{"compound": "NbTiC2", "space_group": "Pmm2", "system": "in the WNbC2 lattice", "method": "MS-PBEl", "calculated E_gap [eV]": 0.00}
{"compound": "PtAg3", "space_group": "Pm-3m", "system": "at 2 GPa", "method": "r2SCAN meta-GGA", "V/N [Å^3/atom]": 16.4}
{"compound": "AlB4P5", "space_group": "R3m", "method": "GFN1-xTB (tight binding)", "calculated E_gap [eV]": 0.64}
{"compound": "Zn2Be2Se3Te", "space_group": "R3m", "method": "GGA-PBEsol", "E_form [eV/atom]": -0.57}
{"compound": "ZnCuAgSiSe4", "space_group": "I-4", "method": "r2SCAN meta-GGA", "V/N [Å^3/atom]": 22.6}
{"compound": "antiperovskite SnSr3O", "space_group": "Pm-3m", "method": "r2SCAN+SOC", "calculated E_gap [eV]": 0.00}
{"compound": "NiIrV6", "space_group": "Pm-3", "method": "MACE-MPA-0 (machine-learned potential)", "V/N [Å^3/atom]": 13.1}
{"compound": "Ag", "space_group": "Fm-3m", "method": "GGA-PBEsol", "V/N [Å^3/atom]": 16.7, "measured": "volume = 16.87 Å³/atom (diffraction)"}
{"compound": "MoLa6O12", "space_group": "R-3", "system": "(10-10) plane strained biaxially by +1.5%", "method": "optB88-vdW", "calculated E_gap [eV]": 2.51}
{"compound": "CaO2", "space_group": "Pna21", "system": "-3% biaxial strain in the (001) plane, other dimensions held", "method": "GGA-PBEsol", "static dielectric constant κ": 8.7}
{"compound": "ordered Sn0.0625Ge0.75Si0.1875", "space_group": "P3m1", "system": "biaxially strained by +3% in the (0001) plane, cell otherwise fixed", "method": "GGA-PBEsol", "remark": "without LO-TO splitting", "maximum zone-center phonon frequency (no LO-TO splitting) [1/cm]": 370}
{"compound": "AlIrTaLi", "space_group": "F-43m", "system": "pressure: 8 GPa", "method": "MACE-MPA-0 (machine-learned potential)", "V/N [Å^3/atom]": 14.0}
{"compound": "RbCdClBr2", "space_group": "P21/m", "method": "DFT-LDA", "average electron effective mass [mₑ]": 0.33}
{"compound": "TiK2H6", "space_group": "P-62m", "method": "r2SCAN meta-GGA", "V/N [Å^3/atom]": 11.4}
{"compound": "MoTa5", "space_group": "P2/m", "method": "BEEF-vdW", "calculated E_gap [eV]": 0.00}
{"compound": "Ti2YN3", "space_group": "P-3m1", "system": "in the YZr2N3 lattice", "method": "SCAN+rVV10", "calculated E_gap [eV]": 0.00}